PBEsol gives a boron atom occupying a nitrogen lattice site (B_N) in delta′-dititanium nitride [I4₁/amd] (on 1 of 10 sublattice sites) a density of states within about 0.4 eV of the Fermi level of 0.511 states/eV per atom.

SCAN gives Al₂CuIr [P4/mmm] a density of states within about 0.4 eV of the Fermi level of 0.243 states/eV per atom.

PET-OMAD-S (machine-learned potential) gives CdAgSb [F-43m] a volume of 23.4 Å³/atom.

PBE gives a (110) slab of Mo₂W₂Ta [I4/mmm] (thickness t = 6.8 Å) a work function of 4.69 eV.

MACE-MPA-0 (machine-learned potential) predicts that a titanium atom occupying a tantalum lattice site (Ti_Ta) in VTa₂C₃ [C2/m] (on 1 of 10 sublattice sites) has a substitution energy of -0.92 eV.

PBEsol+D3(BJ) predicts that InGa2P3 [P63mc] has a calculated widest gap near the Fermi level of 0.894 eV and a calculated gap between filled and empty levels of 0.894 eV.

LDA gives dipotassium telluride [Fm-3m] a volume of 41.4 Å³/atom. When it is measured, the volume is 45.15 Å³/atom (diffraction).

PBE gives IrCo₃ [Pm-3m] (remark: doubtful) an energy of mixing from Ir and Co in the Fm-3m structure of 30.20 meV/atom.